Simulation summary

When hexagonal Np2Ni3Si in #194 is calculated with r2SCAN meta-GGA, the net magnetic moment μ is 0.00 μB/atom. When the (111) facet of cubic PtBe5 in #216 is calculated with r2SCAN meta-GGA, the surface energy γ is 2.24 J m⁻². We ran r2SCAN+rVV10 on monoclinic Zr5As2Te4 in #12 and found that its net magnetic moment μ is 0.00 μB/atom. When tetragonal CaAs2S2F4 in #139 is calculated with HSE06 hybrid DFT, the calculated Eg (direct) is 1.85 eV. When Mg_Sc in wolframite-type scandium tantalate in #13 is calculated with r2SCAN, against HSE06's band edges, the acceptor level above the VBM is 1.03 eV, the classical carrier capture barrier ΔEb is 2.26 eV and the acceptor PL peak energy is 3.45 eV. We ran r2SCAN meta-GGA on the (211) surface of Nb3Ge2 in P4/mbm and found that its surface energy γ is 1.73 J m⁻². We ran r2SCAN+rVV10 on In2GaP3 in I-4m2 and found that its shear modulus μ is 39 GPa and its elastic modulus (E) is 101 GPa. When the (100) surface of AgAsSe in Pnma (slab: large) is calculated with r2SCAN+rVV10, the E_ads of OH (this calculation's functional) is 0.84 eV, the E_ads of OOH (this calculation's functional) is 4.38 eV and the ΔEad(OH) − ΔEad(OOH) (XC functional of this calculation) is -3.54 eV. When α-zinc diphosphide in #96 is calculated with HSE06 hybrid DFT, the calculated Eg (direct) is 2.26 eV. Experimentally, it has a smallest direct gap of 2.46 eV (optical spectra). When ScVSi in P4/nmm (no spin) is calculated with r2SCAN+rVV10, the atomic volume is 16.5 Å3/atom. We ran r2SCAN+rVV10 on orthorhombic potassium pentasulfide in #19 and found that its shear modulus μ is 9 GPa and its elastic modulus (E) is 24 GPa. When rhombohedral Gd15Cu16ScO48 in #146 is calculated with HSE06 hybrid DFT, the calculated VBM–CBM gap is 1.91 eV. When cubic In4GeSe4 in #205 is calculated with r2SCAN+rVV10, the net magnetic moment μ is 0.00 μB/atom. We ran r2SCAN meta-GGA on the (001) facet of orthorhombic uranium tetraaluminide in #74 and found that its electron work function is 4.16 eV. When Ga_As in realgar (tetraarsenic tetrasulfide) in #14 is calculated with r2SCAN+rVV10, against HSE06's band edges, the acceptor level above the VBM is 1.79 eV, the min(ET − EV, EC − ET) for the deepest defect level is 0.47 eV, the photon energy ħω_max at the maximum of the defect emission band is 1.33 eV and the classical carrier capture barrier ΔEb is 0.98 eV. When YRu2SiC in Cmcm is calculated with r2SCAN meta-GGA, the formation enthalpy is -0.70 eV/atom. When trigonal TbFe2Al in #164 is calculated with r2SCAN meta-GGA, the formation enthalpy is -0.18 eV/atom. When Cd4OS3 in Pmn21 is calculated with QSGW, the QSGW direct band gap is 2.64 eV. We ran r2SCAN meta-GGA on rhombohedral Ba24Bi15SbO64 in #160 and found that its D_calc is 6.53 g/cm^3, its formation energy with respect to competing phases is 99 meV per atom and its cohesive energy of the solid is 4.51 eV/atom. When rhombohedral La15ScGa16O48 in #155 is calculated with HSE06 hybrid DFT, the calculated VBM–CBM gap is 5.47 eV. We ran G0W0 with the Wannier-Mott model (from r2SCAN) on tetragonal BaInAlTe4 in #125 (remark: with the binding by the Wannier-Mott model) and found that its lowest direct exciton energy (G0W0+BSE) is 2.26 eV. When ScInSe2 in R-3m is calculated with r2SCAN+rVV10, harmonic, the r2SCAN frequency of the lowest optical mode at Γ (negative values denote imaginary frequencies) is 46 cm-1, the frequency of the top phonon branch at Γ at the r2SCAN level, ignoring LO-TO splitting is 275 cm-1, the DFT (r2SCAN) frequency of the lowest-lying period-doubling lattice mode (imaginary taken as negative) is 21 cm-1, the largest-magnitude imaginary frequency in the r2SCAN phonon spectrum (shown as negative, 0 if none) is 0 cm-1, the maximum phonon wavenumber at the r2SCAN level is 294 cm-1 and the mean vibrational frequency from the r²SCAN functional is 124 cm-1. When a neutral In vacancy in BaIn2P2 in P21/m (In-rich) is calculated with r2SCAN+rVV10, the formation energy E_f is 2.29 eV. When NbIr2 in I41/amd is calculated with r2SCAN meta-GGA, the bulk elastic modulus is 309 GPa. When Ca2ZrTiO6 in P21/m is calculated with r2SCAN meta-GGA, the bulk elastic modulus is 174 GPa. We ran r2SCAN meta-GGA on the (211) surface of Nb6OsPd in I4/mmm and found that its surface energy γ is 2.59 J m⁻². We ran r2SCAN meta-GGA on Mn2FeWO6 in R3 and found that its formation enthalpy is -1.98 eV/atom. We ran r2SCAN meta-GGA on the (310) surface of Co3Sn7 in Im-3m (no spin) and found that its surface energy γ is 0.63 J m⁻². When příbramite (copper antimony diselenide) in #62 is calculated with r2SCAN+D4, the bulk elastic modulus is 47 GPa. We ran r2SCAN meta-GGA on monoclinic Fe5RhAl6 in #10 and found that its bulk elastic modulus is 134 GPa. When Ba7Nb4MoO20 in P3m1 is calculated with r2SCAN meta-GGA, the net magnetic moment μ is 0.00 μB/atom. When orthorhombic ScGaN2 in #33 is calculated with r2SCAN meta-GGA, the electronic dielectric permittivity εel (r2SCAN meta-GGA) is 5.87.